First-principles data

crystal; space group; case; method; result; expt.
Ga4Al3InAs6Bi2; Cm; -; PET-OMAD-S (machine-learned potential); wavenumber of the lowest-lying optical phonon at the Brillouin zone centre (negative if imaginary) 32.81 1/cm; -
CsRb2MnO4; I-42m; at 1.5 GPa; rMS-RPBEl; calculated band-gap energy 2.08 eV; -
silver aluminum sulfide; Pna2_1; uniaxially strained by +1.5% along [001]; PET-OMAD-S+D3(BJ) (machine-learned potential); atomic volume 20.2 Å³/atom; unstrained AgAlS2 (P3m1): volume 18.14 Å³/atom (diffraction)
TaIrNi2; P4/mmm; using the TaCoNi2 cell parameters; BLYP; calculated band-gap energy 0.00 eV; -